Calculated properties

compound  space group  system  theory  remark  result  experiment
Li2CaSiS4  I-42m  -  PBEsol  -  ε(0) 11.8  -
LiCaIrH6  F-43m  -  WC  -  electron effective mass 0.50 mₑ  -
InAuI2  C2/m  +1% uniaxial strain along [100]  HSE06  -  calculated min. direct gap 1.990 eV; energy difference ΔE with respect to the unstrained lattice 0.027 meV atom⁻¹; uniaxial tensile stress (negative in compression) 0.026 GPa  -
TiAl2Si  I4/mmm  -  PBEsol  -  formation energy from the elements -0.45 eV/atom  -
W3As4  I4/mmm  -  HISS  -  calculated band gap 0.00 eV  -
Pb4CdTe3Se2  C2/m  -  HSE06  -  formation energy from the elements -0.49 eV/atom  -
LiTaOsGe  F-43m  on the lattice of LiTaOsSi  PBEsol  -  calculated band gap 0.49 eV  -
Ti3Cu4  I4/mmm  +1% uniaxial strain along [001]  AM05  doubtful: the run may have ended in a false, metastable or unconverged electronic or spin state  DOS within ~0.2 eV of EF 0.612 states/eV per atom; maximum site-projected spin moment 0.001 Bohr magnetons  unstrained Ti3Cu4 (I4/mmm): ordered moment = 0.17 μB (single crystal, for Ti, 5 K, single-crystal neutron diffraction)
spinel cadmium indium oxide  Fd-3m  +2.4% biaxial strain in the (111) plane  PBEsol+D3(BJ)  -  cell volume per atom 14.3 Å³ per atom  unstrained CdIn2O4 (Fd-3m): volume = 13.75 Å³/atom (diffraction)
LaLuZrGa2  F222  -  r2SCAN  -  cell volume per atom 24.9 Å³ per atom  -
GaAl3N2P2  Pm  +3% uniaxial strain along [001]  PBEsol  -  calculated band gap 0.40 eV  -
Ni2CuAg5  P2/m  -  LDA  -  magnetization M 0.00 μB per atom  -
1T-hafnium(IV) selenide  -  at 1 GPa  r2SCAN+D3(BJ)  -  a 3.732 Å; unit-cell parameter c 6.084 Å; theoretical density 7.612 g/cc; mean nearest-neighbour distance 2.660 Å; mean Se-site bond distance (CN = 3) 2.660 Å  HfSe2 (CdI2 type, P-3m1) at ambient pressure: a = 3.748 Å; HfSe2 (P-3m1) at ambient pressure: density = 7.46 g/cm³
GaAsSiO  P4/nmm  -  r2SCAN  -  theoretical density 4.592 g/cc; mean nearest-neighbour distance 2.218 Å; a 3.537 Å; unit-cell parameter c 10.91 Å; mean Ga-site bond distance (CN = 4) 1.975 Å  -
Ag2AlAsS4  P1  -  HISS  doubtful: this method may have relaxed the cell to another structure than the given one  calculated min. direct gap 3.073 eV  -
KLaTe2  R-3m  -  DD-RSH-CAM  -  calculated min. direct gap 3.231 eV  -
InPS4  I222  -  r2SCAN0  -  calculated min. direct gap 4.273 eV  InPS4 (I-4): band gap = 3.44 eV
ZrVBi  I4/mmm  -  HSE06  -  DOS within ~0.2 eV of EF 0.239 states/eV per atom; spin polarization near the Fermi level -9.01 %; maximum site-projected spin moment 1.022 Bohr magnetons  -
CsRbTe  F-43m  -  r2SCAN  -  lowest zone-center optical phonon frequency (negative if imaginary) 60.57 cm⁻¹; average ε∞ 3.248; n_avg (long-wavelength limit, mean over directions) 1.802; Δn (ne − no) 0.000  -
Ir2ZnSi  P4/mmm  -  rev-vdW-DF2  -  formation energy from the elements -0.42 eV/atom  -
PdRh2  P-3m1  -  HISS  -  DOS within ~0.2 eV of EF 0.943 states/eV per atom; ⟨vF⟩ 4.893 10⁵ m/s  -
RbAlSi  P6_3/mmc  on the lattice of KAlSi  vdW-DF  -  calculated min. direct gap 0.676 eV  -
AlBN2  P-4m2  at 6 GPa  LDA  -  calculated min. direct gap 3.085 eV  -
LiAgMgSiSe3Te  P1  -  HSE06  -  theoretical density 4.273 g/cc; mean nearest-neighbour distance 2.430 Å; a 5.841 Å; b-axis lattice constant 5.863 Å; unit-cell parameter c 7.267 Å; mean Mg-site bond distance (CN = 4) 2.671 Å  -